[Boltzmann equation in PBEsol] Cr3 Mg2 S8 Sc1 (R-3m), temperature: 300 (remark: without scattering by spins): average lattice thermal conductivity at 300 K from the Boltzmann transport equation (PBEsol) = 11.65 W/m-K, smallest eigenvalue of κ_lat (PBEsol, phonon BTE, T = 300 K) = 11.57 W/m-K, lattice thermal conductivity anisotropy κ_max/κ_min at 300 K (PBEsol, BTE) = 1.02
[Boltzmann equation in PBEsol] O12 Te1 W3 (P1), temperature: 300: average lattice thermal conductivity at 300 K from the Boltzmann transport equation (PBEsol) = 8.99 W/m-K, smallest eigenvalue of κ_lat (PBEsol, phonon BTE, T = 300 K) = 8.30 W/m-K, lattice thermal conductivity anisotropy κ_max/κ_min at 300 K (PBEsol, BTE) = 1.19, phonon ⟨Γ/ω⟩ at 300 K (PBEsol, BTE) = 1.74 %, fraction of lattice thermal conductivity due to wave-like tunneling at 300 K from the Boltzmann transport equation with PBEsol = 5.65 %
[Boltzmann equation in PBEsol] chalcopyrite AgGaS2 (I-42d), temperature: 300: average lattice thermal conductivity at 300 K from the Boltzmann transport equation (PBEsol) = 1.33 W/m-K, smallest eigenvalue of κ_lat (PBEsol, phonon BTE, T = 300 K) = 1.24 W/m-K, lattice thermal conductivity anisotropy κ_max/κ_min at 300 K (PBEsol, BTE) = 1.11, phonon ⟨Γ/ω⟩ at 300 K (PBEsol, BTE) = 2.64 %, fraction of lattice thermal conductivity due to wave-like tunneling at 300 K from the Boltzmann transport equation with PBEsol = 8.47 % [experiment: thermal conductivity 1.4 W/(m K) (chalcopyrite)]
[Boltzmann equation in PBEsol] Hg2GeSiP4 (I-4), temperature: 300: average lattice thermal conductivity at 300 K from the Boltzmann transport equation (PBEsol) = 3.07 W/m-K, smallest eigenvalue of κ_lat (PBEsol, phonon BTE, T = 300 K) = 2.65 W/m-K, lattice thermal conductivity anisotropy κ_max/κ_min at 300 K (PBEsol, BTE) = 1.23, phonon ⟨Γ/ω⟩ at 300 K (PBEsol, BTE) = 1.06 %, fraction of lattice thermal conductivity due to wave-like tunneling at 300 K from the Boltzmann transport equation with PBEsol = 1.77 %
[Boltzmann equation in PBEsol] half-Heusler titanium nickel tin, temperature: 300, grain: 20: average lattice thermal conductivity at 300 K from the Boltzmann transport equation (PBEsol) = 17.34 W/m-K, smallest eigenvalue of κ_lat (PBEsol, phonon BTE, T = 300 K) = 17.34 W/m-K, lattice thermal conductivity anisotropy κ_max/κ_min at 300 K (PBEsol, BTE) = 1.00, phonon ⟨Γ/ω⟩ at 300 K (PBEsol, BTE) = 0.60 %, fraction of lattice thermal conductivity due to wave-like tunneling at 300 K from the Boltzmann transport equation with PBEsol = 0.00 %, mean phonon thermal conductivity κ_ph at 300 K and 20 nm grain size from the Boltzmann transport equation with PBEsol force constants = 4.15 W/m-K [experiment: thermal conductivity 9.3 W/(m K) (300 K)]
[Boltzmann equation in PBEsol] Mg2PN3 (Cmc21), temperature: 300: average lattice thermal conductivity at 300 K from the Boltzmann transport equation (PBEsol) = 25.52 W/m-K, smallest eigenvalue of κ_lat (PBEsol, phonon BTE, T = 300 K) = 20.81 W/m-K, lattice thermal conductivity anisotropy κ_max/κ_min at 300 K (PBEsol, BTE) = 1.42, phonon ⟨Γ/ω⟩ at 300 K (PBEsol, BTE) = 0.95 %, fraction of lattice thermal conductivity due to wave-like tunneling at 300 K from the Boltzmann transport equation with PBEsol = 1.58 %
[Boltzmann equation in PBEsol] chalcopyrite copper aluminum disulfide, temperature: 300: average lattice thermal conductivity at 300 K from the Boltzmann transport equation (PBEsol) = 8.16 W/m-K, smallest eigenvalue of κ_lat (PBEsol, phonon BTE, T = 300 K) = 8.02 W/m-K, lattice thermal conductivity anisotropy κ_max/κ_min at 300 K (PBEsol, BTE) = 1.05, phonon ⟨Γ/ω⟩ at 300 K (PBEsol, BTE) = 2.29 %, fraction of lattice thermal conductivity due to wave-like tunneling at 300 K from the Boltzmann transport equation with PBEsol = 1.47 %
[Boltzmann equation in PBEsol] Hg3CdTe4 (P-43m), temperature: 300 (remark: without scattering by electrons): average lattice thermal conductivity at 300 K from the Boltzmann transport equation (PBEsol) = 1.29 W/m-K, smallest eigenvalue of κ_lat (PBEsol, phonon BTE, T = 300 K) = 1.29 W/m-K, lattice thermal conductivity anisotropy κ_max/κ_min at 300 K (PBEsol, BTE) = 1.00
[Boltzmann equation in PBEsol] BeRh2O4 (Pnma), temperature: 300: average lattice thermal conductivity at 300 K from the Boltzmann transport equation (PBEsol) = 65.01 W/m-K, smallest eigenvalue of κ_lat (PBEsol, phonon BTE, T = 300 K) = 61.67 W/m-K, lattice thermal conductivity anisotropy κ_max/κ_min at 300 K (PBEsol, BTE) = 1.15, phonon ⟨Γ/ω⟩ at 300 K (PBEsol, BTE) = 0.30 %, fraction of lattice thermal conductivity due to wave-like tunneling at 300 K from the Boltzmann transport equation with PBEsol = 1.00 %
[Boltzmann equation in PBEsol] Ga2 Mg1 Se2 Te2 (C2), temperature: 300: average lattice thermal conductivity at 300 K from the Boltzmann transport equation (PBEsol) = 3.56 W/m-K, smallest eigenvalue of κ_lat (PBEsol, phonon BTE, T = 300 K) = 3.13 W/m-K, lattice thermal conductivity anisotropy κ_max/κ_min at 300 K (PBEsol, BTE) = 1.28, phonon ⟨Γ/ω⟩ at 300 K (PBEsol, BTE) = 1.10 %, fraction of lattice thermal conductivity due to wave-like tunneling at 300 K from the Boltzmann transport equation with PBEsol = 2.00 %
[Boltzmann equation in PBEsol] chalcopyrite MgSiAs2 (I-42d), temperature: 300: average lattice thermal conductivity at 300 K from the Boltzmann transport equation (PBEsol) = 11.48 W/m-K, smallest eigenvalue of κ_lat (PBEsol, phonon BTE, T = 300 K) = 10.90 W/m-K, lattice thermal conductivity anisotropy κ_max/κ_min at 300 K (PBEsol, BTE) = 1.08, phonon ⟨Γ/ω⟩ at 300 K (PBEsol, BTE) = 0.71 %, fraction of lattice thermal conductivity due to wave-like tunneling at 300 K from the Boltzmann transport equation with PBEsol = 1.12 %
[Boltzmann equation in PBEsol] Sr3Se2S (Cc), temperature: 300, grain: 20: average lattice thermal conductivity at 300 K from the Boltzmann transport equation (PBEsol) = 2.36 W/m-K, smallest eigenvalue of κ_lat (PBEsol, phonon BTE, T = 300 K) = 2.19 W/m-K, lattice thermal conductivity anisotropy κ_max/κ_min at 300 K (PBEsol, BTE) = 1.13, phonon ⟨Γ/ω⟩ at 300 K (PBEsol, BTE) = 2.05 %, mean phonon thermal conductivity κ_ph at 300 K and 20 nm grain size from the Boltzmann transport equation with PBEsol force constants = 1.42 W/m-K
[Boltzmann equation in PBEsol] Hf1 O4 Sn1 (Cmmm), temperature: 300: average lattice thermal conductivity at 300 K from the Boltzmann transport equation (PBEsol) = 28.96 W/m-K, smallest eigenvalue of κ_lat (PBEsol, phonon BTE, T = 300 K) = 22.49 W/m-K, lattice thermal conductivity anisotropy κ_max/κ_min at 300 K (PBEsol, BTE) = 1.82, phonon ⟨Γ/ω⟩ at 300 K (PBEsol, BTE) = 1.17 %, fraction of lattice thermal conductivity due to wave-like tunneling at 300 K from the Boltzmann transport equation with PBEsol = 0.97 %
[Boltzmann equation in PBEsol] Hf1 Mg1 N2 (I41/amd), temperature: 300: average lattice thermal conductivity at 300 K from the Boltzmann transport equation (PBEsol) = 15.48 W/m-K, phonon ⟨Γ/ω⟩ at 300 K (PBEsol, BTE) = 1.60 %, fraction of lattice thermal conductivity due to wave-like tunneling at 300 K from the Boltzmann transport equation with PBEsol = 1.93 %
[Boltzmann equation in PBEsol] lithium metagermanate (Cmc21), temperature: 300: average lattice thermal conductivity at 300 K from the Boltzmann transport equation (PBEsol) = 11.78 W/m-K, smallest eigenvalue of κ_lat (PBEsol, phonon BTE, T = 300 K) = 9.10 W/m-K, lattice thermal conductivity anisotropy κ_max/κ_min at 300 K (PBEsol, BTE) = 1.69, phonon ⟨Γ/ω⟩ at 300 K (PBEsol, BTE) = 1.60 %, fraction of lattice thermal conductivity due to wave-like tunneling at 300 K from the Boltzmann transport equation with PBEsol = 2.91 %
[Boltzmann equation in PBEsol] magnesium zirconate (R-3), temperature: 300: average lattice thermal conductivity at 300 K from the Boltzmann transport equation (PBEsol) = 8.40 W/m-K, smallest eigenvalue of κ_lat (PBEsol, phonon BTE, T = 300 K) = 8.27 W/m-K, lattice thermal conductivity anisotropy κ_max/κ_min at 300 K (PBEsol, BTE) = 1.05, phonon ⟨Γ/ω⟩ at 300 K (PBEsol, BTE) = 2.00 %, fraction of lattice thermal conductivity due to wave-like tunneling at 300 K from the Boltzmann transport equation with PBEsol = 4.85 %
[Boltzmann equation in PBEsol] Cu2 Ge1 S3 Te1 Zn1 (P1), temperature: 300: average lattice thermal conductivity at 300 K from the Boltzmann transport equation (PBEsol) = 7.25 W/m-K, smallest eigenvalue of κ_lat (PBEsol, phonon BTE, T = 300 K) = 6.95 W/m-K, lattice thermal conductivity anisotropy κ_max/κ_min at 300 K (PBEsol, BTE) = 1.10, phonon ⟨Γ/ω⟩ at 300 K (PBEsol, BTE) = 1.94 %, fraction of lattice thermal conductivity due to wave-like tunneling at 300 K from the Boltzmann transport equation with PBEsol = 1.34 %
[Boltzmann equation in PBEsol] Ga2 O1 Sc4 (I4/mmm), temperature: 300, grain: 20 (remark: without scattering by electrons; metallic, and in good metals electrons carry most of the heat; the lattice part leaves out scattering by electrons, so may be too high): average lattice thermal conductivity at 300 K from the Boltzmann transport equation (PBEsol) = 6.85 W/m-K, smallest eigenvalue of κ_lat (PBEsol, phonon BTE, T = 300 K) = 2.79 W/m-K, lattice thermal conductivity anisotropy κ_max/κ_min at 300 K (PBEsol, BTE) = 3.18, mean phonon thermal conductivity κ_ph at 300 K and 20 nm grain size from the Boltzmann transport equation with PBEsol force constants = 3.40 W/m-K
[Boltzmann equation in PBEsol] Ce1 O8 Th3 (R-3m), temperature: 300, grain: 20: average lattice thermal conductivity at 300 K from the Boltzmann transport equation (PBEsol) = 11.29 W/m-K, smallest eigenvalue of κ_lat (PBEsol, phonon BTE, T = 300 K) = 10.21 W/m-K, lattice thermal conductivity anisotropy κ_max/κ_min at 300 K (PBEsol, BTE) = 1.16, phonon ⟨Γ/ω⟩ at 300 K (PBEsol, BTE) = 1.98 %, fraction of lattice thermal conductivity due to wave-like tunneling at 300 K from the Boltzmann transport equation with PBEsol = 6.99 %, mean phonon thermal conductivity κ_ph at 300 K and 20 nm grain size from the Boltzmann transport equation with PBEsol force constants = 5.31 W/m-K
[Boltzmann equation in PBEsol] Be1 Cd1 Te2 (I-42d), temperature: 300: average lattice thermal conductivity at 300 K from the Boltzmann transport equation (PBEsol) = 6.81 W/m-K, smallest eigenvalue of κ_lat (PBEsol, phonon BTE, T = 300 K) = 6.06 W/m-K, lattice thermal conductivity anisotropy κ_max/κ_min at 300 K (PBEsol, BTE) = 1.19, phonon ⟨Γ/ω⟩ at 300 K (PBEsol, BTE) = 0.77 %, fraction of lattice thermal conductivity due to wave-like tunneling at 300 K from the Boltzmann transport equation with PBEsol = 1.33 %
[Boltzmann equation in PBEsol] ordoñezite (zinc antimonate), temperature: 300, grain: 50: average lattice thermal conductivity at 300 K from the Boltzmann transport equation (PBEsol) = 15.91 W/m-K, smallest eigenvalue of κ_lat (PBEsol, phonon BTE, T = 300 K) = 15.66 W/m-K, lattice thermal conductivity anisotropy κ_max/κ_min at 300 K (PBEsol, BTE) = 1.05, phonon ⟨Γ/ω⟩ at 300 K (PBEsol, BTE) = 1.21 %, fraction of lattice thermal conductivity due to wave-like tunneling at 300 K from the Boltzmann transport equation with PBEsol = 2.30 %, mean phonon thermal conductivity κ_ph at 300 K and 50 nm grain size from the Boltzmann transport equation with PBEsol force constants = 7.60 W/m-K
[Boltzmann equation in PBEsol] ilmenite-type CuVO3 (R-3), temperature: 300: average lattice thermal conductivity at 300 K from the Boltzmann transport equation (PBEsol) = 3.78 W/m-K, smallest eigenvalue of κ_lat (PBEsol, phonon BTE, T = 300 K) = 2.43 W/m-K, lattice thermal conductivity anisotropy κ_max/κ_min at 300 K (PBEsol, BTE) = 1.83, phonon ⟨Γ/ω⟩ at 300 K (PBEsol, BTE) = 4.09 %, fraction of lattice thermal conductivity due to wave-like tunneling at 300 K from the Boltzmann transport equation with PBEsol = 13.43 %
[Boltzmann equation in PBEsol] Ga1 Ge2 Sb1 (I-42d), temperature: 300 (remark: without scattering by electrons): average lattice thermal conductivity at 300 K from the Boltzmann transport equation (PBEsol) = 16.92 W/m-K, smallest eigenvalue of κ_lat (PBEsol, phonon BTE, T = 300 K) = 16.18 W/m-K, lattice thermal conductivity anisotropy κ_max/κ_min at 300 K (PBEsol, BTE) = 1.07
[Boltzmann equation in PBEsol] ZnMnGa4S8 (P-4), temperature: 300 (remark: without scattering by spins): average lattice thermal conductivity at 300 K from the Boltzmann transport equation (PBEsol) = 9.96 W/m-K, smallest eigenvalue of κ_lat (PBEsol, phonon BTE, T = 300 K) = 8.88 W/m-K, lattice thermal conductivity anisotropy κ_max/κ_min at 300 K (PBEsol, BTE) = 1.36